Simulation summary

Calculations on InB2As3 (Cmc21) (at 16 GPa) with r²SCAN yield a mean atomic volume of 15.3 A^3/atom.

Calculations on Al3AsSb2 (Imm2) with RPBE yield a mean atomic volume of 28.7 A^3/atom.

With GGA-PBEsol, we obtain for B2 YZn a mean atomic volume of 21.8 A^3/atom. Experiment gives YZn (Pm-3m) a volume of 22.56 Å³/atom (diffraction).

With PET-OMat-S (machine-learned potential), we obtain for K4ZnP2 (R-3m, rhombohedral) (biaxially strained by +1.5% in the (0001) plane) a mean atomic volume of 35.8 A^3/atom. In experiments on unstrained K4ZnP2 (R-3m), the volume is 34.53 Å³/atom (diffraction).

Calculations on HfTi2NbO8 (Imm2, orthorhombic) with MACE-MPA-0 (machine-learned potential) yield a mean atomic volume of 11.7 A^3/atom.

With PET-OMat-S+D3(BJ) (machine-learned potential), we obtain for YI3 (P-31m, trigonal) a mean atomic volume of 41.5 A^3/atom. In the lab, YI3 (R-3) shows a volume of 42.23 Å³/atom (293 K, diffraction).

With PET-MAD-S 1.6 (machine-learned potential), we obtain for Zn6P3As (R-3m) a mean atomic volume of 18.5 A^3/atom.

With PET-OMat-S (machine-learned potential), we obtain for InAlPAs (Pmm2, orthorhombic) a mean atomic volume of 24.8 A^3/atom.

With optB88-vdW, we obtain for GeSn6C7 (R3m, rhombohedral) a mean atomic volume of 16.9 A^3/atom.

Calculations on CoNi3Ge2Si2 (Pm, monoclinic) with AM05 yield a mean atomic volume of 12.4 A^3/atom.

Calculations on SiGe3 (P-4m2) (-1% biaxial strain in the (001) plane) with GFN1-xTB (tight binding) yield a mean atomic volume of 23.5 A^3/atom.

Calculations on CaMn2Sb2 (P-3m1, trigonal) (biaxially strained by -0.8% in the (0001) plane) with r²SCAN yield a mean atomic volume of 26.2 A^3/atom.

With GGA-PBEsol, we obtain for FePb2TaO6 (Fm-3m) (remark: not the ground state) a mean atomic volume of 12.8 A^3/atom.

Calculations on In2SeS (P-6m2, hexagonal) (biaxially strained by -1% in the (0001) plane) with r2SCAN+rVV10 yield a mean atomic volume of 27.7 A^3/atom.

Calculations on Ag5NiSn2 (Pmm2, orthorhombic) (uniaxially strained by +1.6% along [001]) with PET-OMat-S (machine-learned potential) yield a mean atomic volume of 18.4 A^3/atom.

Calculations on CuAlCr4S8 (F-43m, cubic) with MACE-MPA-0 (machine-learned potential) yield a mean atomic volume of 17.6 A^3/atom.